Simulation summary

According to optB88-vdW, osbornite (NTi) has an atomic volume of 10 A^3/atom. In experiments on it, the volume is 9.49 Å³/atom (diffraction).

According to PBEsol, L12 Al3Li has an atomic volume of 16 A^3/atom.

According to PBEsol, layered LiCoO2 (space group R-3m) (+1.5% biaxial strain in the (0001) plane) has an atomic volume of 8 A^3/atom. In the lab, unstrained LiCoO2 (R-3m) shows a volume of 8.06 Å³/atom (diffraction).

At the PBE level, B1 BaSe (+2% biaxial strain in the (001) plane) shows an atomic volume of 39 A^3/atom. When unstrained BaSe (Fm-3m) is measured, the volume is 35.94 Å³/atom (diffraction).

At the BLYP level, BaIr2P2 (space group I4/mmm, No. 139) shows an atomic volume of 22 A^3/atom. Experimentally, it has a volume of 19.58 Å³/atom (diffraction).

At the r2SCAN level, NZr (space group P63/mmc, No. 194) shows an atomic volume of 12 A^3/atom. When NZr (Fm-3m) is measured, the volume is 11.99 Å³/atom (diffraction).

At the WC level, LiF (space group Fm-3m) shows an atomic volume of 8 A^3/atom. When LiF (Fm-3m) is measured, the volume is 8.17 Å³/atom (diffraction).

At the r2SCAN+D3(BJ) level, CdH2O2 (space group P-3m1, No. 164) shows an atomic volume of 10 A^3/atom. When CdH2O2 (Cm) is measured, the volume is 9.85 Å³/atom (diffraction).

At the PBE level, xenotime-type LuO4P (at 12 GPa) shows an atomic volume of 11 A^3/atom. Experiment gives LuO4P (I41/amd) at ambient pressure a volume of 11.44 Å³/atom (298 K, diffraction).

At the LDA level, Al2CoRu (space group P4/mmm, No. 123) (1 + 1 superlattice) shows an atomic volume of 12 A^3/atom.

At the PET-MAD-S 1.6 (machine-learned potential) level, CsCl-type AgLi (space group Pm-3m, No. 221) shows an atomic volume of 16 A^3/atom. Experimentally, it has a volume of 15.90 Å³/atom (diffraction).

At the PET-MAD-S 1.6 (machine-learned potential) level, Ga4P3As (space group P-4m2) shows an atomic volume of 21 A^3/atom.

At the PBE level, BrH3K4 (space group Pm-3m, No. 221) shows an atomic volume of 29 A^3/atom.

At the PET-OMat-S (machine-learned potential) level, ZnO (space group F-43m) (+2% biaxial strain in the (111) plane) shows an atomic volume of 13 A^3/atom. Experimentally, unstrained ZnO (P63mc) has a volume of 11.90 Å³/atom (293 K, diffraction).

At the revTPSS level, ordered Al0.5Ga0.5F3 (space group R-3, No. 148) shows an atomic volume of 11 A^3/atom.

According to PBE, fcc Pt has an atomic volume of 16 A^3/atom. In experiments on it, the volume is 15.08 Å³/atom (diffraction).

At the EAM (force field) level, NiZr2 (space group I4/mcm, No. 140) (+1.2% uniaxial strain along [100]) shows an atomic volume of 18 A^3/atom. When unstrained NiZr2 (I4/mcm) is measured, the volume is 18.47 Å³/atom (diffraction).

At the PET-OMat-S (machine-learned potential) level, Ca2ZnAs2 (space group I4/mmm) shows an atomic volume of 29 A^3/atom.

According to PBEsol, N3Nb2Ta (space group P-6m2, No. 187) has an atomic volume of 11 A^3/atom.

At the Stillinger-Weber (force field) level, zinc-blende ZnSe (space group F-43m) (at 2 GPa) shows an atomic volume of 22 A^3/atom. When ZnSe (F-43m) at ambient pressure is measured, the volume is 22.55 Å³/atom (diffraction).

At the PBE level, rock-salt HfN (space group Fm-3m) shows an atomic volume of 12 A^3/atom. Measurements on it find a volume of 11.53 Å³/atom (diffraction).

At the r2SCAN+rVV10 level, PtRu2 (space group P-3m1, No. 164) shows an atomic volume of 14 A^3/atom.

According to PET-OMAD-S (machine-learned potential), β-cristobalite O2Si (space group I-42d, No. 122) (-1.5% biaxial strain in the (110) plane) has an atomic volume of 15 A^3/atom. In the lab, unstrained O2Si (P3121) shows a volume of 12.58 Å³/atom (diffraction).

According to PET-OMAD-S (machine-learned potential), Mo3N4V (space group P-6m2, No. 187) has an atomic volume of 10 A^3/atom.

According to r2SCAN, MoNbP3Ta (space group P3m1, No. 156) has an atomic volume of 15 A^3/atom.

At the PBE+D3(BJ)+SOC level, NiAs-type CuSn (space group P63/mmc, No. 194) (-1.2% biaxial strain in the (0001) plane) shows an atomic volume of 18 A^3/atom. Experiment gives unstrained CuSn (P63/mmc) a volume of 19.33 Å³/atom (diffraction).

According to LDA, rock salt InTe (at 6 GPa) has an atomic volume of 26 A^3/atom. When InTe (Fm-3m) at ambient pressure is measured, the volume is 29.22 Å³/atom (diffraction).

According to r2SCAN, wurtzite CdSe (space group P63mc, No. 186) has an atomic volume of 29 A^3/atom. As measured, it has a volume of 28.05 Å³/atom (diffraction).

According to PBE, AgZr2 (space group I4/mmm, No. 139) has an atomic volume of 21 A^3/atom. Experimentally, it has a volume of 21.08 Å³/atom (diffraction).

At the LDA level, ordered Sc0.5Al0.5N (space group R-3m, No. 166) shows an atomic volume of 10 A^3/atom.

According to PBEsol, Sc4CuAu3 (space group Im-3m) has an atomic volume of 18 A^3/atom.

According to r2SCAN, C4HfTa3 (space group Pm-3m, No. 221) has an atomic volume of 11 A^3/atom.